Calculated properties

Within DFT-PBEsol, Zr4VC5 (R-3m) (-1.5% biaxial strain in the (0001) plane) is found to have a cell volume per atom of 11.7 A^3/atom.

Within WC, YNi2B2C (yttrium nickel borocarbide) (#139) (remark: doubtful) is found to have a D(E) averaged from about 0.2 eV below to about 0.2 eV above E_F of 0.474 states/eV per atom.

Within optB86b-vdW, Al2W3Hf3C4 (#156) is found to have a formation enthalpy of -0.52 eV atom⁻¹.

ReCrS6 (#83) was studied in DFT-r2SCAN, where its D(E) averaged from about 0.2 eV below to about 0.2 eV above E_F equals 0.424 states/eV per atom.

In experiments on WTe2 (Pmn21), a = 3.496, b = 6.282, c = 14.073 Å (orthorhombic Td, earlier experimental lattice parameter, on the paper's own axes) and the density is 9.43 g/cm³ (orthorhombic, 298 K). WTe2 (Pmn21) was studied in PBE+D3(BJ), where its a-axis lattice constant equals 3.483 Å, its length of lattice vector b equals 6.264 Å, its c equals 13.64 Å, its mass per unit volume equals 9.799 g/cc, its ⟨d_NN⟩ equals 2.746 Å and its shortest center-to-vertex distance in the Te coordination polyhedron equals 2.712 Å.

Pb3Ba (#166) (uniaxial strain ε = +2% along [0001]) was studied in TPSS, where its cell volume per atom equals 34.0 A^3/atom.

Within PBE0@PBE, AlBNAs (#160) is found to have a calculated smallest direct gap of 2.002 eV.

CdBaOS (#160) was studied in DFT-PBE, where its formation enthalpy equals -1.44 eV atom⁻¹.

NiCo3Fe2 (#8) ((100) biaxial strain, ε = +0.75%) was studied in EAM (force field), where its E(ε) − E(0) equals 0.901 meV per atom and its mean in-plane stress (negative in compression) equals 1.685 GPa.

Within DFT-PBEsol, Ge (germanium) (#194) (remark: doubtful) is found to have a mean Fermi speed of 13.03 10⁵ m/s.

Ni4Fe3Mn (#10) was studied in MEAM (force field), where its cell volume per atom equals 11.6 A^3/atom.

Measurements on unstrained LiNbO3 (R3c) find an electronic permittivity of 4.5 (single crystal, at 1060 nm, square of refractive index at 1.06 um) and a refractive index of 2.29 (at 633 nm, zero field). ferroelectric lithium metaniobate (-3% uniaxial deformation along [1-100], cell otherwise fixed) was studied in r2SCAN+D3(BJ), where its orientationally averaged electronic relative permittivity ε_r,∞ equals 4.954 and its long-wavelength index of refraction (isotropic average) equals 2.226.

Sn2CaSrO6 (#51) (Pmma chemical order, 33% hetero-pairs) was studied in DFT-HSE06 (remark: doubtful: it includes the strain energy of another functional's geometry), where its energy difference ΔE with respect to the Imm2 ordered configuration equals 3.106 meV per atom.

Within DFT-PBEsol, CoCu2Al (Immm) (+1.5% biaxial strain in the (001) plane) is found to have a longest Cu–X distance (X = first-shell neighbor) of 2.897 Å and an out-of-plane strain normal to (001) of -0.946 %.

CsBiMo2O8 (cesium bismuth double molybdate) (#164) was studied in DFT-r2SCAN (remark: doubtful), where its hole effective mass (harmonic mean over directions) equals 2.065 m_e.

Within DFT-PBE, VNbO4 (Cmmm) is found to have an a-axis lattice constant of 6.624 Å, a length of lattice vector b of 6.731 Å, a c of 3.002 Å, a mass per unit volume of 5.158 g/cc, a ⟨d_NN⟩ of 2.000 Å and a shortest center-to-vertex distance in the V coordination polyhedron of 1.990 Å.